## LaPbSbO₆ [P312, No. 149]
PET-MAD-S 1.6 (machine-learned potential) results
volume: 14.9 A^3/atom

## AlYPd2 [P4/mmm]
r2SCAN+rVV10 results
calculated band gap E_g: 0.00 eV

## RbRhS₂ [R3m, No. 160]
PET-MAD-S 1.6+D3(BJ) (machine-learned potential) results
volume: 20.8 A^3/atom

## ordered Sn₀.₅Si₀.₅HfO₄ [Immm, No. 71]
r²SCAN results
m_h* (harmonic average over directions): 1.640 m_e

## Hf2NiGa3 [R-3m]
HSE06 results
bulk modulus B_0: 141 GPa

## Na₂TaBiO₆ [R3, No. 146], ε_biax = -1.6% in the (0001) plane
r²SCAN results
calculated band gap E_g: 1.93 eV

## L12 TiPd3 [Pm-3m], +1.5% biaxial strain in the (111) plane, other dimensions held
r²SCAN results
remark: doubtful: the average over energy may be far from the value at the Fermi level itself, and can even change the other way
DOS within ~0.2 eV of E_F: 0.558 states/eV per atom

## Sc4Au6CuPd [I4mm]
HSEsol results
volume: 17.3 A^3/atom

## ordered AlP₀.₂₅As₀.₂₅Sb₀.₅ [Amm2, No. 38]
HSE03 results
calculated band gap E_g: 1.14 eV

## Cu2Sc2S3Te [C2]
r²SCAN results
crystal density: 4.621 g cm⁻³
nearest-neighbor distance averaged over all atoms: 2.381 angstrom
unit-cell edge length a: 13.04 angstrom
lattice constant b: 6.190 angstrom
cell length c: 4.119 angstrom
β (conventional cell): 107.7 deg

## Cs3Li2I5 [Imm2]
r2SCAN+D3(BJ) results
remark: doubtful: it includes the strain energy of another functional's geometry
ΔH_f: -1.82 eV/atom

## Ca2AlTaO6 [Fm-3m]
r²SCAN results
lowest zone-centre optic mode frequency (negative when imaginary): -196.2 cm-1
relative permittivity ε_r (electronic contribution, averaged over directions): 4.024
static refractive index n(0) averaged over directions: 2.006
optical anisotropy Δn (n_e − n_o): 0.000

## Si₆GeC₅ [P31m, No. 157]
r²SCAN results
lowest zone-centre optic mode frequency (negative when imaginary): 192.3 cm-1

## Cs₂VOF₅ [I4mm, No. 107]
GGA-PBEsol results
ΔH_f: -2.87 eV/atom

## NbIr3 [Pm-3m]
HSE06 results
volume: 14.6 A^3/atom
expt.: volume = 14.75 Å³/atom (diffraction)

## SrCaZnAs₂ [Cmc2₁, No. 36]
GGA-PBEsol results
m_h* (harmonic average over directions): 0.229 m_e
Hill shear modulus: 31.44 GPa
Hill Young's modulus E_H: 77.64 GPa
Hill-averaged Poisson ratio: 0.235
polycrystalline P-wave velocity: 4.398 km s⁻¹

## ordered CoAsSe₀.₂₅S₀.₇₅ [R3, No. 146]
GGA-PBEsol results
Debye temperature (elastic): 553.9 K

## 4H-Ag [P6₃/mmc, No. 194], +1.2% uniaxial deformation along [11-20]
r2SCAN+D3(BJ) results
DOS within ~0.2 eV of E_F: 0.262 states/eV per atom
average Fermi velocity: 14.24 10⁵ m/s
energy relative to the unstrained structure: 0.816 meV atom⁻¹
uniaxial stress σ (positive in tension): 1.247 GPa

## CuAgAl₂Se₂Te₂ [P1, No. 1]
GGA-PBEsol results
lowest zone-centre optic mode frequency (negative when imaginary): 42.57 cm-1

## Na6OSI2 [Fm-3m]
PBEsol+D3(BJ) results
volume: 22.7 A^3/atom

## ordered Cd₀.₅Mg₀.₅S₀.₅Se₀.₅ [P-4m2, No. 115]
evGW0@r2SCAN results
calculated band gap E_g: 3.29 eV

## Sn₃S₂Se₄ [Cm, No. 8], ε_biax = +1.5% in the (001) plane
LDA results
calculated E_g (direct): 0.659 eV

## PbCrF₆ [R-3, No. 148]
HSE06 results
maximum atom-resolved spin moment: 1.972 μB

## NaLi₂AuI₄ [I-42m, No. 121]
GGA-PBEsol results
lowest zone-centre optic mode frequency (negative when imaginary): 18.48 cm-1
relative permittivity ε_r (electronic contribution, averaged over directions): 3.876
static refractive index n(0) averaged over directions: 1.969
optical anisotropy Δn (n_e − n_o): 0.051